DFT results

tetragonal Lu2GeWO8 (I-4); HSE; calculated minimum direct band gap: 4.83 eV; calculated fundamental gap including spin–orbit effects: 4.64 eV; density: 8.82 g/cm3; energy relative to the most stable decomposition products: 11 meV atom⁻¹
rhombohedral CsAu(CN)2 (R-3m); HSE; calculated band gap: 4.98 eV
wurtzite AlP; r²SCAN; density: 2.34 g/cm3; energy relative to the most stable decomposition products: 5 meV atom⁻¹; cohesive energy: 4.23 eV per atom; vs experiment: AlP (F-43m): cohesive energy = 4.21 eV per atom (atomisation enthalpy); AlP (zincblende, F-43m): density = 2.42 g/cm³ (298 K)
monoclinic NiVOF5 (Pc); r2SCAN+U+rVV10; maximum local moment m_max: 1.73 μB; magnetic polarization J: 0.00 T; energy gain of the FM state over the most stable alternative spin configuration: -11 meV per magnetic atom
orthorhombic ScOBr (Pmmn); r2SCAN+rVV10; lowest Γ-point optical vibrational wavenumber: 48 cm-1; highest optical phonon frequency for q → 0 including the nonanalytic term: 640 cm-1
orthorhombic Li2Mn2OTe2 (Cmcm); r²SCAN; calculated minimum direct band gap: 1.70 eV
Nb2Co8Ni13B6 (Fm-3m); GGA-PBEsol; maximum local moment m_max: 0.51 μB; magnetic polarization J: 0.21 T; magnitude of the spin polarisation P at the Fermi energy: 20 %; energy gain of the FM state over the most stable alternative spin configuration: 12 meV per magnetic atom
rock-salt CeAs; r2SCAN+U; maximum local moment m_max: 1.01 μB; magnetic polarization J: 0.00 T; energy gain of the FM state over the most stable alternative spin configuration: -2.3 meV per magnetic atom; vs experiment: ordered moment = 0.8 μB (for Ce)
tetragonal NiGeI (P4/nmm); r2SCAN+rVV10; E_form: 0.21 eV per atom
rhombohedral (H3O)I (R3m); r2SCAN+rVV10; E_form: -0.69 eV per atom
CdNi(CN)2 (P31m); r²SCAN; calculated band gap: 0.19 eV
orthorhombic KZnHfF7 (Cmcm); GGA-PBE; density: 4.70 g/cm3; energy relative to the most stable decomposition products: 7 meV atom⁻¹; cohesive energy: 4.82 eV per atom